Simulation summary

* rutile molybdenum dioxide (No. 136), +3.6% uniaxial deformation along [001]: GGA-PBE (remark: doubtful) density of states within about 0.2 eV of the Fermi energy 0.235 states/eV per atom, spin polarisation near the Fermi level 82.75 %
* PbZnS2 (No. 160): GGA-PBE formation enthalpy -0.53 eV atom⁻¹
* KCu3MnS4 (No. 215): MACE-MPA-0 (machine-learned potential) formation enthalpy -0.49 eV atom⁻¹
* MnFeNi (No. 44), (001)-plane biaxial strain: +2.4%: GGA-PBEsol (remark: doubtful) lattice parameter a 2.469 angstrom, cell length b 3.544 angstrom, cell parameter along the c axis 7.172 angstrom, ρ 8.967 g cm⁻³, average nearest-neighbor distance 2.379 angstrom, minimum distance from Mn to its nearest neighbors 2.375 angstrom
* Na2PtH4 (No. 139), (100)-plane biaxial strain: -1.5%: PET-OMAD-S (machine-learned potential) total energy per atom referenced to zero strain 0.937 meV atom⁻¹, mean biaxial stress (tension positive) -0.816 GPa
* BaHfO2S (No. 123): r²SCAN (remark: doubtful) directionally averaged hole effective mass (harmonic mean) 1.664 m₀
* SrHfCu10 (No. 191): GGA-PBEsol (remark: without LO-TO splitting) ω_max(Γ) 314 cm⁻¹
* karrooite (MgTi2O5) (Cmcm), -2% biaxial strain in the (100) plane: PET-OMAD-S (machine-learned potential) total energy per atom referenced to zero strain 7.790 meV atom⁻¹, mean biaxial stress (tension positive) -5.562 GPa
* TiSi2O6 (C222), +1.5% shear strain between [001] and [100]: rigid-ion Morse (force field) total energy per atom referenced to zero strain 0.157 meV atom⁻¹, shearing stress (τ) 0.215 GPa
* PTO (No. 99): HSEsol theoretical band gap Eg 2.68 eV
* Sr2Y2CP2 (No. 187), +3% uniaxial deformation along [1-100]: WC theoretical band gap Eg 0.00 eV
* niobium disulfide (No. 164), at the lattice parameters of PtS2: PBE+D3(BJ) B0 96 GPa [measured: NbS2 (3-layer polytype, R3m): bulk modulus 57 GPa (powder X-ray diffraction in a diamond anvil cell to 14 GPa)]